Calculated properties

| Compound | Symmetry | Case | Theory | Remark | Cell volume per atom [Å³ per atom] | lab value |
|---|---|---|---|---|---|---|
| AlAgS2 | R3m | - | PET-MAD-S 1.6 (machine-learned potential) | - | 18.4 | AlAgS2 (P3m1): volume = 18.14 Å³/atom (diffraction) |
| Cd2SeTe | R-3m | - | r²SCAN | - | 25.5 | - |
| ZB InP | - | biaxial ε∥ = +1%, (110) plane | Vashishta (force field) | - | 25.6 | unstrained InP (F-43m): volume = 25.41 Å³/atom (diffraction) |
| CaScSeS | R3m | - | HSE12s | - | 21.1 | - |
| LiKTe | P4/nmm | - | GGA-PBEsol | - | 29.1 | volume = 30.12 Å³/atom (diffraction) |
| Sn3GeSi2 | Imm2 | - | HSE | - | 27.6 | - |
| Ga3In2N5 | I-4m2 | P = 2 GPa | r2SCAN50+SOC | - | 12.4 | - |
| BiAuKRb | P21/m | - | r²SCAN | - | 37.5 | - |
| Bi2Cs3Br9 perovskite | - | biaxial ε∥ = -1.5%, (0001) plane | PET-OMat-S (machine-learned potential) | - | 41.5 | unstrained Bi2Cs3Br9 (P-3m1): volume = 38.79 Å³/atom (diffraction) |
| PbSe2O6 | P21/c | - | r²SCAN | - | 16.2 | - |
| Pb2SrO2I2 | C2/m | - | vdW-DF-cx | - | 28.2 | - |
| CoGe2 | Pnnm | - | GGA-PBEsol | - | 14.7 | - |
| BiHgSrNa | F-43m | - | SevenNet-0 (machine-learned potential) | - | 31.3 | - |
| Ba3Si5 | P-62m | - | LDA | - | 26.8 | - |
| VRb2Cl3F | Immm | - | HSE | not the ground state | 25.7 | - |
| Hg2SnSiP4 | I-4 | - | r²SCAN | - | 23.2 | - |
| Au8MnTi3 | Immm | - | r²SCAN | - | 16.9 | - |
| Pd2PtZr | Cmcm | - | SOGGA | - | 15.6 | - |
| MgHgSe2 | I-42d | -1% uniaxial strain along [001] | HSE | - | 27.8 | - |
| AgNaC2 | P4/mmm | - | GGA-PBEsol | - | 18.2 | - |
| RhCo2Y2Si | C2/m | - | PET-OMat-S (machine-learned potential) | - | 16.1 | - |
| AlAg2La3 | P-3m1 | - | GGA-PBEsol | - | 26.5 | - |
| Mg4SiGeO8 | F-43m | - | PET-MAD-S 1.6 (machine-learned potential) | - | 9.7 | - |
| SnNi2Au2Sb | I4mm | - | SevenNet-l3i5 (machine-learned potential) | - | 17.9 | - |
| SnCaBa2Te4 | P2/m | - | PET-OMat-S (machine-learned potential) | - | 38.6 | - |
| CdNiRhSc | F-43m | - | HISS | - | 15.6 | - |
| rock-salt BaTe | Fm-3m | - | OFR2 | - | 42.0 | volume = 42.62 Å³/atom (diffraction) |
| HfYSb | I4/mmm | - | SevenNet-0 (machine-learned potential) | - | 25.1 | - |
| NbTiCN | Pmm2 | - | GGA-PBEsol | - | 10.5 | - |
| K3La3S3TeSe2 | Cm | - | MACE-MPA-0 (machine-learned potential) | - | 32.4 | - |
| SrZnCu2As2 | P-3m1 | - | r²SCAN | - | 18.3 | - |
| theta-Al2O3 | - | +0.8% [100] uniaxial strain | rigid-ion Morse (force field) | - | 9.0 | unstrained Al2O3 (C2/m): volume = 9.37 Å³/atom (diffraction) |